DFT results

| crystal | space group | case | method | remark | result | lab value |
|---|---|---|---|---|---|---|
| tetragonal MoRu | P4/mmm | - | r²SCAN | - | average volume per atom 14.6 Å³/atom | - |
| orthorhombic SRO | Imma | +3% biaxial strain in the (001) plane, other dimensions held | CHGNet 0.3.0 (machine-learned potential) | - | strain energy 21.72 meV atom⁻¹; mean in-plane stress σ∥ (positive = tensile) 9.088 GPa | - |
| rhombohedral PbSnAs2 | R3m | - | GGA-PBE | - | E_form 0.09 eV/atom | - |
| AuCu3-type LaPb3 | - | - | AM05 | without LO-TO splitting | highest-frequency Γ mode without LO–TO splitting 115 1/cm | - |
| gray selenium (Se) | - | -2% uniaxial strain along [0001] | optB88-vdW | - | average volume per atom 26.3 Å³/atom | unstrained Se (P3121): volume 27.26 Å³/atom (diffraction) |
| orthorhombic ordered Ni2Ge0.5Si0.5 | Pmn21 | +2% uniaxial strain along [010] | GGA-PBEsol | - | longest center-to-vertex distance in the Ge coordination polyhedron 2.773 Å; mean strain normal to the load axis -0.636 % | - |
| orthorhombic lithium nickel vanadate | Imma | - | r²SCAN | - | magnetic moment per atom 0.00 μB/atom | - |
| LiNbO3-type manganese metastannate | - | - | r²SCAN+rVV10 | doubtful: the gap is so narrow that the bands may be crossed or inverted | calculated Eg 0.14 eV | - |
| trigonal Al3NPAs | P3m1 | - | GGA-PBEsol | - | E_form -0.48 eV/atom | - |
| Hf3WC4 | Pm-3m | - | GGA-PBEsol | - | average volume per atom 11.6 Å³/atom | - |
| tin(IV) sulfide | - | free-standing 2D crystal, +1% biaxial strain in its plane | GGA-PBEsol | - | avg. NN distance rNN 2.577 Å; z_max − z_min of the atomic positions 2.923 Å; shortest Sn nearest-neighbour distance 2.577 Å; longest center-to-vertex distance in the Sn coordination polyhedron 2.577 Å | - |
| orthorhombic Pd2InBi | Pmn21 | - | GGA-PBEsol | - | density of states within about 0.2 eV of the Fermi energy 0.428 states/eV per atom | - |
| YAlO3 | Imma | -0.75% uniaxial strain along [001] | HSE06@PBE | - | calculated smallest direct gap 6.355 eV | - |
| zinc blende tin carbide | F-43m | - | r²SCAN+SOC | - | average volume per atom 16.2 Å³/atom | - |
| trigonal V3S4Se2 | P-3m1 | +0.5% uniaxial strain along [11-20] | PBE+D2 | doubtful | magnetic moment per atom 0.01 μB/atom | - |
| hexagonal Li2Pd | P6/mmm | - | PET-MAD-S 1.6 (machine-learned potential) | without LO-TO splitting | highest-frequency Γ mode without LO–TO splitting 476 1/cm | - |
| trigonal ordered Ga0.75Al0.25N | P3m1 | +3% biaxial strain in the (0001) plane | GFN1-xTB (tight binding) | - | average volume per atom 13.4 Å³/atom | - |
| MnCl2 | P-3m1 | - | r²SCAN+rVV10 | not the ground state | maximum local spin moment 4.475 μ_B | - |
| orthorhombic Ba2TiPbO6 | Amm2 | -3% uniaxial strain along [100] | GGA-PBEsol | - | average volume per atom 14.3 Å³/atom | - |
| trigonal GaAl2Sb2As | P3m1 | - | PET-OMat-S (machine-learned potential) | without LO-TO splitting | highest-frequency Γ mode without LO–TO splitting 343 1/cm | - |
| orthorhombic CrSO4 | Pnma | - | PBE+U | - | E_form -1.98 eV/atom | - |
| B2 PtAl | - | +0.75% biaxial strain in the (001) plane | GGA-PBE | - | minimum optical phonon frequency ω_min at the Γ point (imaginary modes negative) 205.6 1/cm | - |
| monoclinic W2TiRuO8 | Pm | - | GGA-PBE | - | E_form -1.95 eV/atom | - |
| monoclinic ordered Sn0.5Si0.5O2 | P21 | - | PBE0 | - | calculated Eg 5.42 eV | - |
| cubic STO | - | -1% uniaxial strain along [110] | GGA-PBEsol | - | electron effective mass m* 0.53 m0 | SrTiO3 (Pm-3m): electron mass 1.5 mₑ (a cyclotron mass, at a low temperature, by quantum oscillations, on electron-doped single crystals) |
| rhombohedral CoAgCu2 | R-3m | - | EAM (force field) | - | minimum optical phonon frequency ω_min at the Γ point (imaginary modes negative) 52.28 1/cm | - |
| monoclinic LuGa3O6 | Cm | - | GGA-PBEsol | - | average Lu-site bond length (6 nearest neighbors) 2.187 Å | - |
| orthorhombic Ba2OBr2 | Ibam | - | MACE-MPA-0 (machine-learned potential) | without LO-TO splitting | highest-frequency Γ mode without LO–TO splitting 400 1/cm | - |
| hexagonal tantalum monocarbide | P63/mmc | - | RPBE | doubtful | average Fermi velocity 6.016 10⁵ m/s | - |
| monoclinic HfZr2TiO8 | P2 | +0.75% shear strain between [010] and [001] | PBEsol+U | - | electron effective mass m* 0.81 m0 | - |
| tetragonal Na3NbO8 | I-42m | - | GGA-PBE | - | electron effective mass m* 2.41 m0 | - |
| trigonal TaSi3C4 | P3m1 | - | PET-MAD-S 1.6 (machine-learned potential) | - | minimum optical phonon frequency ω_min at the Γ point (imaginary modes negative) 114.2 1/cm | - |